Calculated properties

[GGA-PBE] ZrNiAl [P-62m], Ga atom occupying an Al lattice site (GaAl), 11.1% Ga: lattice constant a = 6.909 Å, lattice parameter c = 3.498 Å, average of the 12 shortest interatomic distances from the doping site = 2.849 Å, relative change in volume per atom = -0.144 %
[GGA-PBE] LiBeAs [P4/nmm]: lattice constant a = 3.753 Å, lattice parameter c = 6.217 Å; vs expt.: a = 3.749, c = 6.219 Å (diffraction)
[GGA-PBEsol] MoSiC₂ [P3m1], B atom occupying a C lattice site (BC) (site 4 of 6), 1 in 24: lattice constant a = 3.091 Å, lattice parameter c = 16.70 Å, average of the 4 shortest interatomic distances from the doping site = 2.098 Å, relative change in volume per atom = 0.420 %
[GGA-PBEsol] BaNi₂As₂ [C2/m]: lattice constant a = 12.10 Å, lattice constant b = 4.113 Å, lattice parameter c = 4.143 Å, mass density = 6.906 g/cm3, mean nearest-neighbour (NN) spacing = 2.528 Å, β angle of the conventional unit cell = 109.3 degrees
[PBE+D3(BJ)] In₂SbBi [P4mm]: lattice constant a = 4.892 Å, lattice parameter c = 14.27 Å, mass density = 8.173 g/cm3, mean nearest-neighbour (NN) spacing = 3.068 Å, mean interlayer d-spacing = 14.27 Å
[GGA-PBE] YScGaN3 [P3m1], under -3% of biaxial strain in the (0001) plane: lattice constant a = 3.170 Å, lattice parameter c = 7.883 Å
[r²SCAN] ordered LaTa₀.₅Nb₀.₅O₄ [P2]: lattice constant a = 5.310 Å, lattice constant b = 5.711 Å, lattice parameter c = 5.487 Å
[GGA-PBE] ordered Ga₀.₅Al₁.₅O₃ [R3]: lattice constant a = 4.872 Å, lattice parameter c = 13.24 Å
[r²SCAN] VWN₂ [Imm2]: lattice constant a = 2.813 Å, lattice constant b = 5.491 Å, lattice parameter c = 4.851 Å
[GGA-PBEsol] WO2 [Cmcm]: lattice constant a = 5.066 Å, lattice constant b = 4.803 Å, lattice parameter c = 4.767 Å
[GGA-PBE] ordered Hf₀.₂₅Zr₀.₇₅O₂ [I-42m]: lattice constant a = 5.111 Å, lattice parameter c = 10.54 Å
[GGA-PBEsol] Al₄Hf₂C₅ [R-3m], N atom occupying a C lattice site (NC) (next to 6 Hf), 6.67% N: lattice constant a = 3.302 Å, lattice parameter c = 40.65 Å, average of the 6 shortest interatomic distances from the doping site = 2.322 Å, relative change in volume per atom = -0.528 %
[rev-vdW-DF2] HfVTe4 [P2/m], Nb substituting for V, 1 in 4: lattice constant a = 6.600 Å, lattice constant b = 3.802 Å, lattice parameter c = 6.590 Å, average of the 6 shortest interatomic distances from the doping site = 2.815 Å, relative change in volume per atom = 0.661 %
[PBE+D3(BJ)] tetragonal SnO, N atom occupying an O lattice site (NO), under +1.2% of biaxial strain in the (001) plane, 12.5% N: lattice constant a = 3.883 Å, lattice parameter c = 4.682 Å, average of the 4 shortest interatomic distances from the doping site = 2.203 Å, relative change in volume per atom = -0.776 %
[GGA-PBEsol] MnS [Fm-3m], Cr atom occupying a Mn lattice site (CrMn), 25% Cr (remark: not the ground state): lattice constant a = 4.945 Å, average of the 6 shortest interatomic distances from the doping site = 2.473 Å, relative change in volume per atom = -0.291 %
[r²SCAN] LaLu₅Al₂O₁₂ [Cm]: lattice constant a = 11.08 Å, lattice constant b = 8.696 Å, lattice parameter c = 5.347 Å, mass density = 8.117 g/cm3, mean nearest-neighbour (NN) spacing = 1.977 Å, β angle of the conventional unit cell = 90.47 degrees
[DFT-LDA] Mn₃Ir, (0001) slab, about 8 Å thick: lattice constant a = 5.070 Å, mean nearest-neighbour (NN) spacing = 2.332 Å, height difference Δz between the highest and lowest atoms = 5.931 Å
[GGA-PBE] W₂CoPtP₂ [Pmn2₁]: lattice constant a = 3.963 Å, lattice constant b = 5.823 Å, lattice parameter c = 7.049 Å, mass density = 13.96 g/cm3, mean nearest-neighbour (NN) spacing = 2.258 Å, minimum distance between any two atoms = 2.170 Å
[GGA-PBE] ordered AlAs₀.₅P₀.₅ [P-4m2], S atom occupying a P lattice site (SP), 25% S: lattice constant a = 3.973 Å, lattice parameter c = 5.605 Å, average of the 4 shortest interatomic distances from the doping site = 2.465 Å, relative change in volume per atom = -0.436 %
[PBE+D3(BJ)] BiSeI [Pnma]: lattice constant a = 8.648 Å, lattice constant b = 4.206 Å, lattice parameter c = 10.52 Å; vs expt.: a = 8.707, b = 4.22, c = 10.584 Å (on the paper's own axes)
[GGA-PBE] ordered In₀.₂₅Ga₀.₂₅Al₀.₅N [P222₁]: lattice constant a = 4.606 Å, lattice constant b = 9.141 Å, lattice parameter c = 4.603 Å
[PBE+D3(BJ)] ordered W₀.₅Mo₀.₅PCl [P3m1]: lattice constant a = 3.123 Å, lattice parameter c = 12.35 Å
[GGA-PBE] TlBi₂ [P6/mmm], Ag atom occupying a Tl lattice site (AgTl), 1 in 12: lattice constant a = 5.716 Å, lattice parameter c = 3.401 Å, average of the 14 shortest interatomic distances from the doping site = 3.617 Å, relative change in volume per atom = -1.240 %
[GGA-PBEsol] ordered Sb₂S₀.₅Se₂.₅, isolated sheet: lattice constant a = 3.975 Å, lattice constant b = 6.882 Å, height difference Δz between the highest and lowest atoms = 6.821 Å
[r²SCAN] GaAl₂As₃ [P3m1]: lattice constant a = 4.014 Å, lattice parameter c = 9.825 Å
[GGA-PBEsol] Ba2CaB2O6 [C2/m]: lattice constant a = 9.647 Å, lattice constant b = 5.423 Å, lattice parameter c = 6.603 Å, mass density = 4.787 g/cm3, mean nearest-neighbour (NN) spacing = 1.720 Å, β angle of the conventional unit cell = 119.7 degrees; vs expt.: a = 9.636, b = 5.432, c = 6.635 Å (crystal structure determination by diffraction, on the paper's own axes)
[r²SCAN] NaLaTi₂O₆ [I-42m]: lattice constant a = 5.430 Å, lattice parameter c = 7.819 Å
[GGA-PBE] GeSiO4 [I-4], Ga substituting for Ge, 1 in 5: lattice constant a = 5.049 Å, lattice parameter c = 7.606 Å, average of the 4 shortest interatomic distances from the doping site = 1.839 Å, relative change in volume per atom = 2.344 %
[r²SCAN] TaSi₄C₅ [P3m1]: lattice constant a = 3.138 Å, lattice parameter c = 13.08 Å
[GGA-PBE] Sc₂Co [I4/mcm]: lattice constant a = 6.302 Å, lattice parameter c = 5.633 Å, mass density = 4.420 g/cm3, mean nearest-neighbour (NN) spacing = 2.713 Å, minimum distance between any two atoms = 2.713 Å; vs expt.: a = 6.375, c = 5.616 Å (CuAl2 type)
[GGA-PBEsol] wurtzite BeTe [P63mc], Bi substituting for Te, 1 in 18: lattice constant a = 3.940 Å, lattice parameter c = 6.556 Å, average of the 4 shortest interatomic distances from the doping site = 2.474 Å, relative change in volume per atom = 0.178 %
[GGA-PBEsol] PbBi, (001) film, about 13 Å thick: lattice constant a = 4.532 Å, mean nearest-neighbour (NN) spacing = 3.124 Å, height difference Δz between the highest and lowest atoms = 10.68 Å